Crystal; Symmetry; System; Functional; Remark; Result; experiment
Ga2O3; Pnma; [100] axis strained uniaxially by +0.75%; TPSSh; -; calculated band gap Eg 2.58 eV; unstrained Ga2O3 (β, C2/m): band gap 4.8 eV (298 K)
CSe2; P42/mnm; at a pressure of 2 GPa; optB86b-vdW; doubtful; CBM effective mass 0.74 m_e; -
Zr2SiC; P63/mmc; (0001) biaxial strain, ε = +0.5%; MACE-MPA-0 (machine-learned potential); -; mean atomic volume 16.3 Å³ per atom; -
Li3AuZn; C2/c; -; HSE06; -; formation energy from the elements -0.33 eV atom⁻¹; -
Co3V; P63/mmc; (10-10) biaxial strain, ε = -2%; MACE-MPA-0 (machine-learned potential); -; mean atomic volume 10.7 Å³ per atom; unstrained Co3V (P6/mmm): volume 11.21 Å³/atom (diffraction)
CuInW2S8; C2/c; -; PBEsol; doubtful; orientationally averaged effective hole mass (harmonic average) 0.420 m_e; -
RhAuSe2; P63/mmc; -; r2SCAN; -; CBM effective mass 0.29 m_e; -
Ag5Au4; I4/mmm; -; r2SCAN; -; "unit cell dimension a 8.752 angstrom; c 4.090 angstrom; ρ_calc 14.07 g/cm3; ⟨dNN⟩ 2.897 angstrom"; -
LiS; P63/mmc; +3% biaxial strain in the (0001) plane; MS-PBEl; -; CBM effective mass 0.62 m_e; -
Co4Mn3; I4/mmm; -; PET-OMat-S (machine-learned potential); -; formation energy from the elements -0.03 eV atom⁻¹; -
Ti9O17; P-1; +2% biaxial strain in the (010) plane; LDA; -; calculated band gap Eg 0.00 eV; -
BiBaK; P-62m; -; N12; -; wavenumber of the lowest-lying optical phonon at the Brillouin zone centre (negative if imaginary) 42.04 cm-1; -
GaPdRhNi; F-43m; (001) biaxial strain, ε = -1%; PBEsol; -; mean atomic volume 13.0 Å³ per atom; -
MgCaRb2As2; P-4m2; -; LDA; -; formation energy from the elements -0.80 eV atom⁻¹; -
Al2GaP3; P3m1; [0001] axis strained uniaxially by +1.6%; MACE-MPA-0 (machine-learned potential); -; wavenumber of the lowest-lying optical phonon at the Brillouin zone centre (negative if imaginary) 84.17 cm-1; -
Hg2SO4; P2/c; +1.2% biaxial strain in the (001) plane; MACE-MPA-0+D3(BJ) (machine-learned potential); -; mean atomic volume 17.5 Å³ per atom; unstrained Hg2SO4 (P2/c): volume 16.61 Å³/atom (diffraction)